magnesium niobium oxide (Mg3Nb2O8) in C2/m, uniaxial [100] strain of -3%
functional: DFT-r2SCAN
longest Mg–neighbour distance in the first coordination sphere: 2.101 Å
average strain perpendicular to the loading direction: 1.212 %

Ga7P2N2Sb3 in R3m
functional: AM05
average DOS within approximately ±0.4 eV of the Fermi level: 0.121 states/eV per atom

intermetallic Cr2NiAg in P4/mmm
functional: DFT-PBEsol
enthalpy of formation: 0.4 eV atom⁻¹

HfTiN in P4/nmm
functional: PET-OMat-S (machine-learned potential)
remark: without LO-TO splitting
ω_max(Γ): 493 cm-1

Ca8Bi3SbO2 in Amm2
functional: DFT-PBEsol
enthalpy of formation: -1.6 eV atom⁻¹

double perovskite Sr2AlTaO6 in Fm-3m, (110) biaxial strain, ε∥ = +1.5%, ε⊥ = 0
functional: r2SCAN0
calculated minimum direct band gap: 6.118 eV
median optical excitation energy: 12.14 eV

ordered Sn0.625Ge0.375O in P4mm, ordered P4mm structure with 33% unlike-atom pairs
functional: rev-vdW-DF2
enthalpy of formation: -1.4 eV atom⁻¹

scandium platinum germanide (ScPt3Ge) in P4mm, at the lattice parameters of YPt3Ge
functional: HSE12s
average DOS within approximately ±0.2 eV of the Fermi level: 0.321 states/eV per atom

intermetallic Nb4VCo5 in P4/mmm
functional: DFT-PBEsol
enthalpy of formation: -0.1 eV atom⁻¹

wurtzite BeTe
functional: DFT-PBEsol
compression modulus: 60 GPa
observed: BeTe (F-43m): bulk modulus 66.8 GPa

Pb2Cd2SSe3 in Cm, at 3 GPa
functional: DFT-HSE06
calculated band-gap energy: 1.0 eV

Cu3CS4 in I-42m, +1% uniaxial strain along [001], other dimensions held
functional: DFT-r2SCAN
mean nearest-neighbour distance: 2.018 Å
shortest S–neighbor distance in the first coordination shell: 1.865 Å
longest S–neighbour distance in the first coordination sphere: 1.865 Å

niobium carbide (Nb2C) in P-3m1, sheared by +3.6% between the [1-100] and [11-20] axes
functional: MS-PBEl
average DOS within approximately ±0.2 eV of the Fermi level: 0.387 states/eV per atom
mean carrier speed at the Fermi energy: 3.095 10⁵ m/s
energy relative to the unstrained structure: 7.677 meV per atom
shear component of the stress tensor: 4.868 GPa

vanadium tin platinum selenide (VSnPtSe6) in Cm, AFM, alternating (010) planes
functional: r2SCAN+D3(BJ)
total magnetic moment per atom: 0.0 μB/atom

LaTaN2O in Fmmm, uniaxial [100] strain of -1.5%
functional: HSE03
calculated minimum direct band gap: 1.466 eV
observed: unstrained LaTaN2O (alloy, Imma): band gap 2.0 eV (optical measurement)

Ca3Ag2Zn2P4 in P-3m1
functional: DFT-HSE06
remark: doubtful: it includes the strain energy of another functional's geometry
enthalpy of formation: -0.8 eV atom⁻¹

NaBrF2 in R-3m, -3.6% biaxial strain parallel to (0001)
functional: rMS-RPBEl
photon energy at which the absorption coefficient reaches 10 μm⁻¹: 5.265 eV
reflectivity R(λ = 589 nm): 5.838 %
refractive index at 589 nm: 1.637
imaginary part of the refractive index at 589 nm: 0.000
refractive index at 193 nm: 1.260
imaginary part of the refractive index at 193 nm: 2.433

barium lead oxide (Ba3PbO5) in P-43m
functional: MS2
remark: doubtful
hole effective mass (harmonic mean over directions): 1.159 m0

Y2SSe2 in R3m
functional: r2SCAN+D3(BJ)
electron effective mass: 0.72 m0

WMoIrRh in Pmmm
functional: PET-OMat-S (machine-learned potential)
lowest zone-center optical phonon frequency (negative if imaginary): 103.0 cm-1

beta-BBO (BaB2O4), uniaxial [0001] strain of +1%
functional: DFT-r2SCAN
lowest zone-center optical phonon frequency (negative if imaginary): 51.86 cm-1
mean electronic dielectric constant ε∞: 2.677
zero-frequency electronic refractive index (directional average): 1.636
ne − no: -0.118
observed: unstrained BaB2O4 (beta, R3c): size of the birefringence 0.118; unstrained BaB2O4 (β, R3c): refractive index 1.66 (single crystal)

B5P2AsSb2 in P1, ordered P1 structure with 56% unlike-atom pairs
functional: MACE-MPA-0 (machine-learned potential)
modulus of rigidity (Hill average): 58.51 GPa
aggregate Young's modulus Y (VRH): 154.0 GPa
highest zone-center phonon frequency of the computed cell: 506.5 cm-1
energy relative to the ordered C2 structure: 6.394 meV per atom
ν (Hill average): 0.316
hardness (Vickers, empirical estimate): 8.834 GPa

strontium copper manganese germanide (SrCuMnGe2) in C2
functional: PBEsol+DMFT
remark: not the ground state
long-time d-shell moment in the paramagnet (maximum over sites): 2.959 μB
maximum equal-time d-shell moment: 3.247 μB

moissanite-6H (SiC), initially P63mc
functional: DFT-HSE06
calculated band-gap energy: 2.9 eV
observed: band gap 2.9 eV (6H)

intermetallic WAl5 in R32, -1% biaxial strain parallel to (10-10)
functional: DFT-r2SCAN
V/N: 15 Å³/atom

silver rhenium fluoride (Ag3ReF7) in Cm
functional: DFT-r2SCAN
largest local magnetic moment (spin contribution): 2.553 μB

intermetallic Ti6ZnSn in P4/mmm, (001) biaxial strain, ε∥ = +1.5%, ε⊥ = 0
functional: DFT-r2SCAN
mean nearest-neighbour distance: 2.875 Å
shortest Ti–neighbor distance in the first coordination shell: 2.850 Å
longest Ti–neighbour distance in the first coordination sphere: 3.016 Å

intermetallic CrNi3 in Pmmn
functional: DFT-r2SCAN
total magnetic moment per atom: 0.5 μB/atom

NpP in Fm-3m
functional: PET-OMat-S (machine-learned potential)
V/N: 22 Å³/atom

Pb2LaBiO6 in C2/m, on the lattice of Ba2LaBiO6
functional: DFT-PBEsol
modulus of rigidity (Hill average): 28.22 GPa
aggregate Young's modulus Y (VRH): 74.74 GPa
ν (Hill average): 0.324
longitudinal sound speed in the polycrystalline material: 3.571 km/s
transverse sound velocity vt of the polycrystalline aggregate: 1.821 km/s

tin telluride (SnTe2) in P6_3mc, -1% biaxial strain parallel to (0001)
functional: r2SCAN+rVV10
average DOS within approximately ±0.2 eV of the Fermi level: 0.370 states/eV per atom
energy relative to the unstrained structure: 1.400 meV per atom
half-trace of the in-plane stress tensor (compression negative): -0.639 GPa

intermetallic RhCo7 in P-6m2
functional: DFT-HSE06
V/N: 12 Å³/atom